{"formula": "CsAg3Se2", "sg": "P-3m1", "xc": "DFT-PBE", "volume [Å³ per atom]": 36.1, "experimental value": "CsAg3Se2 (C2/m): volume = 26.02 Å³/atom (diffraction)"}
{"formula": "Co2Gd2Ba4O11", "sg": "C2", "xc": "r²SCAN, with faces that PET-OMat relaxed and DFT didn't", "formation energy of a 5 nm particle, from slabs that a learned potential alone relaxed [eV per atom]": -2.538}
{"formula": "Ir7Ru6U4", "sg": "C2/m", "xc": "DFT-r2SCAN", "formation energy [eV per atom]": -0.39}
{"formula": "Pt3SrGe2", "sg": "P6/mmm", "xc": "DFT-r2SCAN", "volume [Å³ per atom]": 18.7}
{"formula": "Ca5O8Cl2", "sg": "C2", "xc": "DFT-r2SCAN", "volume [Å³ per atom]": 15.6}
{"formula": "BaGe2SeS4", "sg": "C2", "xc": "r²SCANh", "theoretical band gap [eV]": 3.50}
{"formula": "hexagonal gadox", "sg": "P-3m1", "xc": "DFT-r2SCAN", "shear modulus [GPa]": 66, "Young's modulus [GPa]": 167}
{"formula": "zinc-blende beryllium selenide", "sg": "F-43m", "xc": "DFT-r2SCAN", "density [g/cm³]": 4.25, "energy above competing phases [meV/atom]": -939, "cohesive energy [eV/atom]": 4.10, "experimental value": "density = 4.32 g/cm³ (zincblende, calculated (X-ray) density), cohesive energy = 725 kJ/mol (heats of formation)"}
{"formula": "Hg3Lu2Sr2O8", "sg": "R-3m", "xc": "DD-r²SCANH with spin-orbit coupling", "theoretical band gap [eV]": 4.59}
{"formula": "Fe2YSiC", "sg": "Cmcm", "xc": "DFT-r2SCAN", "volume [Å³ per atom]": 13.6}
{"formula": "Eu2Rb2OTe2", "sg": "I4/mmm", "xc": "r²SCAN+rVV10", "volume [Å³ per atom]": 32.4}
{"formula": "Gd3Ca4I17", "sg": "P1", "xc": "DFT-r2SCAN", "formation energy [eV per atom]": -1.69}
{"formula": "Si2P2S", "sg": "Cc", "xc": "HSEsol", "magnetic moment [μB per atom]": 0.00}
{"formula": "Si4HBr", "sg": "P2/m", "xc": "optB86b-vdW", "formation energy [eV per atom]": -0.13}
{"formula": "Ru4Ca3Ge4", "sg": "I-43m", "xc": "DFT-r2SCAN", "magnetic moment [μB per atom]": 0.00}
{"formula": "Ir2Co3Fe11", "sg": "P4/mmm", "xc": "DFT-r2SCAN", "largest atomic moment [μB]": 3.03, "magnetisation [T]": 2.30, "size of the spin polarisation at Fermi level [%]": 31, "lead of parallel spins over the best other order [meV per magnetic atom]": 101}
{"formula": "Co2MnB", "sg": "Pnma", "xc": "PET-OMat, harmonic, on a structure that the potential relaxed and DFT didn't", "lowest optical phonon at Γ (negative if imaginary) by a learned potential [cm⁻¹]": 115, "highest phonon at Γ without the LO shift by a learned potential [cm⁻¹]": 614, "lowest phonon among the waves that double the cell (negative if imaginary) by a learned potential [cm⁻¹]": 88, "most imaginary phonon (negative, or 0 if there is none) by a learned potential [cm⁻¹]": 0, "top of the phonon spectrum by a learned potential [cm⁻¹]": 614, "mean phonon frequency by a learned potential [cm⁻¹]": 287}
{"formula": "SnTlBr3", "sg": "R3", "xc": "r²SCAN+rVV10", "theoretical band gap [eV]": 1.82}
{"formula": "Mg3Ti4Mo2N9", "sg": "I41/a", "xc": "DFT-r2SCAN", "formation energy [eV per atom]": -1.36}
{"formula": "OsSe2", "sg": "Pa-3", "xc": "DFT-PBE", "formation energy [eV per atom]": -0.17, "experimental value": "formation enthalpy = -0.4149 eV/atom (298.15 K)"}
{"formula": "V2TlCl5", "sg": "P2_1/m", "xc": "r²SCAN+rVV10", "volume [Å³ per atom]": 23.1}
{"formula": "Li2CrO4 (dilithium chromate)", "sg": "I-42m", "xc": "DFT-PBE", "density [g/cm³]": 2.36, "energy above competing phases [meV/atom]": 28, "cohesive energy [eV/atom]": 4.88, "experimental value": "Li2CrO4 (phenacite structure, R-3): density = 2.426 g/cm³"}
{"formula": "NdThOs3Si3", "sg": "P4/nmm", "xc": "DFT-r2SCAN", "bulk modulus [GPa]": 126}
{"formula": "ZnCo2Mn2", "sg": "P4/m", "xc": "DFT-r2SCAN", "formation energy [eV per atom]": -0.09}
{"formula": "CoCrO7P", "sg": "P2_1", "xc": "r²SCAN+U", "theoretical band gap [eV]": 1.65}
{"formula": "Al4Li8As", "sg": "R-3m", "xc": "DFT-PBE", "volume [Å³ per atom]": 15.7}
{"formula": "Fe2Sr2O5", "sg": "Pmc2_1", "xc": "DFT-r2SCAN", "magnetic moment [μB per atom]": 0.00}
{"formula": "MoCu3Cl6", "sg": "P31m", "xc": "r²SCAN+rVV10", "largest atomic moment [μB]": 1.99, "magnetisation [T]": 0.16}
{"formula": "Si4BiAs5", "sg": "P-3m1", "xc": "r²SCAN+rVV10", "magnetic moment [μB per atom]": 0.00}
{"formula": "Ga2Sc", "sg": "Imma", "xc": "DFT-r2SCAN", "bulk modulus [GPa]": 90}
{"formula": "Sr(ClO4)2 (strontium perchlorate)", "sg": "I-4", "xc": "DFT-r2SCAN", "formation energy [eV per atom]": -0.69, "experimental value": "Sr(ClO4)2 (phase not stated): formation enthalpy = -772.8 kJ/mol (298 K)"}
{"formula": "CuYSe2", "sg": "P3m1", "xc": "DFT-HSE06", "theoretical least direct gap [eV]": 2.54, "density [g/cm³]": 5.49, "energy above competing phases [meV/atom]": 8, "experimental value": "CuYSe2 (trigonal, P-3): density = 5.57 g/cm³ (X-ray)"}